* HfZrGe2O8 [Cm], at 10 GPa: r2SCAN meta-GGA theoretical band gap 4.7 eV
* tetragonal Sn4SSe2Te [P4/mmm], at the lattice parameters of Pb4SSe2Te: r2SCAN meta-GGA theoretical band gap 0.0 eV
* CaCo2Si2 [I4/mmm]: r2SCAN meta-GGA lattice parameter along the a axis 3.866 Å, cell length c 9.881 Å, D_calc 4.816 g/cm^3, average nearest-neighbor distance 2.406 Å [experiment: a = 3.916, c = 9.918 Å (X-ray diffraction)]
* orthorhombic Ba3CaTe4 [Cmmm], under biaxial strain of +2% in the (001) plane, other dimensions fixed: GLLB-SC theoretical lowest direct band-gap energy E_dir 3.292 eV
* AgYTe2 [R3m]: GGA-PBEsol C44 -1.01 GPa
* orthorhombic Cu2ZnTiS2Se2 [Fmm2]: GGA-PBEsol volume per atom 20 Å^3/atom
* tetragonal Ba2Ca2P2O [I4/mmm]: SCAN hole eff. mass (directional harmonic avg.) 0.337 m_e
* Zn3Si [Pmm2]: HISS density of electronic states g(E) within roughly 0.2 eV on either side of the Fermi level 0.254 states/eV per atom, Fermi velocity averaged over the Fermi surface 12.86 10⁵ m/s
* cubic perovskite CaFeO3 [Pm-3m]: GGA-PBEsol net magnetization 0.7 μB/atom
* tetragonal K2Mg2PSb [P4mm]: GGA-PBEsol (remark: doubtful) ε(0) 12
* tetragonal MnVCo6Al4 [I4/mmm]: GGA-PBEsol heat of formation -0.4 eV atom⁻¹
* CoIrGe2Si2 [R-3m]: DFT-LDA density of electronic states g(E) within roughly 0.2 eV on either side of the Fermi level 0.383 states/eV per atom